| Compound | Symmetry | Case | Functional | Remark | Result | measured |
|---|---|---|---|---|---|---|
| Ba4Sn2As5 | #10 | - | PET-OMat-S (machine-learned potential) | - | mean atomic volume 32.6 Å3/atom | - |
| BaPb3 | #166 | +1.6% (0001) biaxial strain | MS2 | - | density of states N(E) averaged over approximately E_F ± 0.4 eV 0.507 states/eV per atom | - |
| CsRb2Au3Sb2 | R-3m | - | r2SCAN+D3(BJ) | - | onset energy of strong light absorption (abs. coeff. 10/μm) 1.967 eV; reflectance (589 nm) 40.13 %; index of refraction n for 589 nm light 4.244; imaginary part of the refractive index at 589 nm 0.926; index of refraction n for 193 nm light 1.247; imaginary part of the refractive index at 193 nm 1.270 | - |
| Bi2Te3O10 | #15 | - | TASK | - | theoretical E_g^dir 3.744 eV | - |
| GeTiSe3 | #148 | - | PBEsol+DMFT | - | largest lasting magnetic moment of any d shell in the paramagnetic regime 0.440 Bohr magnetons; max. instantaneous d moment 1.552 Bohr magnetons; quasiparticle mass enhancement factor m*/m_b 1.479 | - |
| BaMgAg2Al | I-4m2 | - | LAK | doubtful: it includes the strain energy of another functional's geometry | formation energy from the elements -0.11 eV atom⁻¹ | - |
| Pb4Sn2STe5 | P3m1 | - | r2SCAN | - | mean atomic volume 32.7 Å3/atom | - |
| BaSeP2O8 | #12 | - | HSE06 | - | ⟨d⟩ from the Se site to its 6 NNs 2.007 Å | - |
| RuPt | P4/mmm | +2.25% shear strain between [001] and [100] | r2SCAN | without LO-TO splitting | top zone-centre optical mode 209 cm^-1 | - |
| Y3Ni4Zn2 | #12 | - | MACE-MPA-0 (machine-learned potential) | without LO-TO splitting | top zone-centre optical mode 187 cm^-1 | - |
| CaCu2Al | #166 | - | MACE-MPA-0 (machine-learned potential) | - | bulk modulus B_0 49 GPa | - |
| In3Ga2BSb6 | P3m1 | -1% biaxial strain in the (11-20) plane | r2SCAN | - | mean atomic volume 29.9 Å3/atom | - |
| MgTaRu2 | #123 | - | PBEsol+SOC | - | elastic stiffness c13 107.5 GPa; elastic stiffness c33 250.3 GPa; elastic stiffness c44 80.83 GPa; Poisson's ratio from the Hill-averaged bulk and shear moduli 0.280; polycrystalline longitudinal sound velocity 5.246 km/s; polycrystalline transverse sound velocity 2.899 km/s | - |
| Lu3ScO6 | R-3 | - | r2SCAN-L | - | theoretical energy band gap 4.42 eV | - |
| MnP-type NiSi | #62 | - | WC | - | density of states N(E) averaged over approximately E_F ± 0.2 eV 0.278 states/eV per atom | - |
| V6RuCo | #200 | - | LDA | - | density of states N(E) averaged over approximately E_F ± 0.2 eV 0.898 states/eV per atom | - |
| MgMo5Se8 | #216 | - | PBEsol | - | mean atomic volume 21.1 Å3/atom | - |
| KLiAuAs | #160 | - | SCAN | - | density of states N(E) averaged over approximately E_F ± 0.2 eV 0.054 states/eV per atom | - |
| Mg2PbZnTe4 | #6 | +1% uniaxial strain parallel to [100] | r2SCAN | - | lattice parameter a 7.690 Å; length of lattice vector b 4.518 Å; cell length c 8.714 Å; volumetric mass density 5.036 g/cm^3; average nearest-neighbor distance ⟨d_NN⟩ 2.757 Å; min. Mg–1NN distance 2.785 Å | - |
| Hf2SnSSe5 | #156 | +1% (0001) biaxial strain | rev-vdW-DF2 | - | theoretical energy band gap 0.43 eV | - |
| MnFe2Si | #123 | parallel spins | r2SCAN-L | - | mean atomic volume 10.8 Å3/atom | MnFe2Si (Fm-3m): volume 10.92 Å³/atom (diffraction) |
| UFe6Ge6 | P6/mmm | - | HSE12 | - | largest on-site spin moment 2.856 Bohr magnetons | - |
| Na2AgTlF6 | #146 | under 5 GPa pressure | r2SCAN | doubtful | hole eff. mass (directional harmonic avg.) 8.749 m_e | - |
| NiB4 | #166 | - | HSE06 | - | theoretical energy band gap 0.00 eV | - |